Simulation summary

DFT (PBE) gives Al1 Mg5 Zn2 [Amm2, No. 38] a volume of 19.5 Å³ per atom. SevenNet-0 (machine-learned potential) predicts that O4 Ru1 Ti1 [Cmmm, No. 65] has a volume of 10.8 Å³ per atom. DFT (PBE) predicts that ordered Sc₀.₅Al₀.₅N [P4/mmm, No. 123] has a volume of 10.2 Å³ per atom. Measurements on PbS (Fm-3m) find a volume of 25.98 Å³/atom (200 K, diffraction). CHGNet 0.3.0 (machine-learned potential) predicts that galena (PbS) [Fm-3m] has a volume of 27.2 Å³ per atom.